First-principles data

## Al4Te2SeS (P3m1), ε_biax = +1.5% in the (0001) plane
PBE+D3 results
V/N: 28.0 Å3/atom

## ordered Si3.5Ge1.5C2 (R3m)
GFN1-xTB (tight binding) results
V/N: 16.3 Å3/atom

## MgCdZnO3 (P3m1), ε_biax = -2% in the (11-20) plane
SevenNet-0 (machine-learned potential) results
V/N: 10.9 Å3/atom

## Cu2AgSn (Fm-3m), ε_biax = +2.25% in the (001) plane
r2SCAN meta-GGA results
V/N: 15.7 Å3/atom

## GeSi5N8 (I-4), +1.5% biaxial strain in the (001) plane
SevenNet-l3i5 (machine-learned potential) results
V/N: 10.2 Å3/atom

## ordered Ga0.5Al0.5Sb (P-4m2)
r2SCAN meta-GGA results
V/N: 29.2 Å3/atom

## CuNi2O4 (Fd-3m), -0.8% biaxial strain in the (001) plane
MACE-MPA-0 (machine-learned potential) results
V/N: 10.0 Å3/atom

## Li2SbNbO6 (Amm2)
DFT (PBEsol) results
V/N: 14.2 Å3/atom

## fcc Ir (Fm-3m)
RPBE results
V/N: 14.6 Å3/atom
observed: volume 14.15 Å³/atom (diffraction)

## BaSrTi2O6 (P4mm)
PET-MAD-S 1.6+D3(BJ) (machine-learned potential) results
V/N: 12.3 Å3/atom

## wurtzite BeO (P6_3mc), -0.8% [0001] uniaxial strain
PBEsol+D3(BJ) results
V/N: 6.8 Å3/atom
observed: unstrained BeO (P63mc): volume 6.90 Å³/atom (diffraction)

## ZnSn3O4 (P4mm), under an applied pressure of 1.5 GPa
rVV10 results
V/N: 17.2 Å3/atom

## MgIn2HfO6 (P-6m2)
DFT (PBE) results
V/N: 13.1 Å3/atom

## ordered Sn0.5Ge0.5 (Imm2), -1% [010] uniaxial strain
MACE-MPA-0 (machine-learned potential) results
V/N: 29.0 Å3/atom

## Sr3Co4Si4 (I-43m)
DFT (PBE) results
V/N: 18.0 Å3/atom

## Pb2O3 (Cmcm)
DFT (PBEsol) results
V/N: 15.1 Å3/atom
observed: Pb2O3 (P21/c): volume 15.28 Å³/atom (diffraction)

## Li2AgAuPd2O4 (Pmm2)
DFT (PBE) results
V/N: 12.9 Å3/atom

## KInOSe (Pmm2), +1.2% uniaxial strain along [100]
DFT-LDA results
V/N: 24.8 Å3/atom

## Cs3NbO8 (I-42m)
r2SCAN meta-GGA results
V/N: 19.1 Å3/atom

## ordered W0.5Mo0.5 (Cmmm), ε_biax = -1% in the (100) plane
EAM (force field) results
V/N: 15.7 Å3/atom

## Lu2ScInN4 (I-4m2)
RPBE results
V/N: 13.4 Å3/atom

## 1T-TiTe2, ε_biax = +2% in the (0001) plane
DFT-LDA results
V/N: 25.5 Å3/atom
observed: unstrained TiTe2 (P-3m1): volume 26.76 Å³/atom (diffraction)

## ordered Al0.5In0.5N (P3m1)
DFT (PBE) results
V/N: 13.3 Å3/atom

## CsAuCuCl3 (Ama2), +0.8% uniaxial strain along [100]
DFT (PBE) results
V/N: 32.1 Å3/atom